rock-salt RbF (Fm-3m) by revPBE -> stiffness matrix element C33 35.6 GPa, stiffness matrix element C44 10.5 GPa, stiffness matrix element C66 10.5 GPa; vs experiment: C44 = 9.1 GPa (rock salt, single crystal)
bertrandite Be4Si2O7(OH)2 by rev-vdW-DF2 -> stiffness matrix element C33 225 GPa, stiffness matrix element C44 91.0 GPa, stiffness matrix element C66 60.8 GPa
delafossite AgGaO2 (R-3m) by BEEF-vdW -> stiffness matrix element C33 358 GPa, stiffness matrix element C44 14.9 GPa, stiffness matrix element C66 66.5 GPa
trigonal Mg3Bi2 by RPBE -> stiffness matrix element C33 62.1 GPa, stiffness matrix element C44 11.1 GPa, stiffness matrix element C66 13.5 GPa
YNi2B2C (I4/mmm) by BLYP -> stiffness matrix element C33 243 GPa, stiffness matrix element C44 55.5 GPa, stiffness matrix element C66 107 GPa; vs experiment: C33 = 256.1 GPa (77 K, ultrasonic phase method), C44 = 64.3 GPa (77 K, ultrasonic phase method), C66 = 140 GPa (77 K, ultrasonic phase method)
β-GaS by optB88-vdW -> stiffness matrix element C33 37.8 GPa, stiffness matrix element C44 9.9 GPa, stiffness matrix element C66 39.7 GPa; vs experiment: C33 = 38 GPa (Brillouin scattering by Polian et al.), C44 = 8 GPa (295 K, ultrasound), C66 = 44.3 GPa (Brillouin scattering by Polian et al.)
gahnite (ZnAl2O4) by B3LYP -> stiffness matrix element C33 296 GPa, stiffness matrix element C44 151 GPa, stiffness matrix element C66 151 GPa; vs experiment: C44 = 139 GPa (spinel, single crystal, 298 K, Brillouin scattering)
TbN (Fm-3m) by MS2 -> stiffness matrix element C33 350 GPa, stiffness matrix element C44 124 GPa, stiffness matrix element C66 124 GPa
tetragonal AgGaS2 by OFR2 -> stiffness matrix element C33 81.9 GPa, stiffness matrix element C44 20.2 GPa, stiffness matrix element C66 32.7 GPa; vs experiment: C33 = 75.8 GPa (chalcopyrite, Brillouin scattering), C44 = 24.1 GPa (tetragonal, single crystal, 298 K), C66 = 30.8 GPa (tetragonal, single crystal, 298 K)
fluorite-type AuIn2 by optB86b-vdW -> stiffness matrix element C33 83.6 GPa, stiffness matrix element C44 19.3 GPa, stiffness matrix element C66 19.3 GPa
half-Heusler HfNiSn (F-43m) by HSE -> stiffness matrix element C33 264 GPa, stiffness matrix element C44 83.2 GPa, stiffness matrix element C66 83.2 GPa
ErPdBi (F-43m) by B3LYP -> stiffness matrix element C33 121 GPa, stiffness matrix element C44 41.3 GPa, stiffness matrix element C66 41.3 GPa
O'3-NaNiO2 (C2/m) by vdW-DF3-opt2 -> stiffness matrix element C33 197 GPa, stiffness matrix element C44 69.1 GPa, stiffness matrix element C66 80.7 GPa
AlB2-type TiB2 by BLYP -> stiffness matrix element C33 414 GPa, stiffness matrix element C44 222 GPa, stiffness matrix element C66 268 GPa; vs experiment: C33 = 440 GPa (single crystal), C44 = 263.2 GPa (single crystal, 300 K, rectangular parallelepiped resonance), C66 = 299 GPa (single crystal, 300 K, rectangular parallelepiped resonance)
rock-salt BaSe (Fm-3m) by vdW-DF2 -> stiffness matrix element C33 77.4 GPa, stiffness matrix element C44 15.4 GPa, stiffness matrix element C66 15.4 GPa
cubic BAs (F-43m) by r2SCANh -> stiffness matrix element C33 297 GPa, stiffness matrix element C44 162 GPa, stiffness matrix element C66 162 GPa; vs experiment: C44 = 149 GPa (zinc blende, single crystal, 300 K, picosecond ultrasonics with literature bulk modulus)
NbSe3 (P2_1/m) by PBE+D3 -> stiffness matrix element C33 110 GPa, stiffness matrix element C44 34.2 GPa, stiffness matrix element C66 21.6 GPa
elpasolite Cs2AgBiCl6 by MS2 -> stiffness matrix element C33 43.4 GPa, stiffness matrix element C44 8.3 GPa, stiffness matrix element C66 8.3 GPa; vs experiment: C44 = 8.6 GPa (give or take 1, at 293 K, by Brillouin light scattering, on a single crystal)
HgTe (F-43m) by revTPSS -> stiffness matrix element C33 47.2 GPa, stiffness matrix element C44 19.3 GPa, stiffness matrix element C66 19.3 GPa; vs experiment: C44 = 21.16 GPa (single crystal, 290 K, ultrasonic)
FeCr2O4 (Fd-3m) by rev-vdW-DF2 -> stiffness matrix element C33 248 GPa, stiffness matrix element C44 70.7 GPa, stiffness matrix element C66 70.7 GPa; vs experiment: C44 = 117 GPa (chromite, spinel, single crystal, 298 K)
diopside (CaMgSi2O6) (C2/c) by rVV10 -> stiffness matrix element C33 259 GPa, stiffness matrix element C44 77.6 GPa, stiffness matrix element C66 72.7 GPa
cubic perovskite KZnF3 by r²SCAN -> stiffness matrix element C33 144 GPa, stiffness matrix element C44 36.9 GPa, stiffness matrix element C66 36.9 GPa; vs experiment: C44 = 38.1 GPa
wolframite-type InNbO4 by rev-vdW-DF2 -> stiffness matrix element C33 270 GPa, stiffness matrix element C44 66.7 GPa, stiffness matrix element C66 56.8 GPa
rocksalt MgS (Fm-3m) by HSE06+D3 -> stiffness matrix element C33 178 GPa, stiffness matrix element C44 61.2 GPa, stiffness matrix element C66 61.2 GPa